rhombohedral Bi2Ge3Te6 (R3m, No. 160); DFT-HSE06; computed electronic band gap 0.00 eV [experimental value: Bi2Ge3Te6 (R-3m): band gap 0.24 eV (0 K, intrinsic conductivity against temperature)]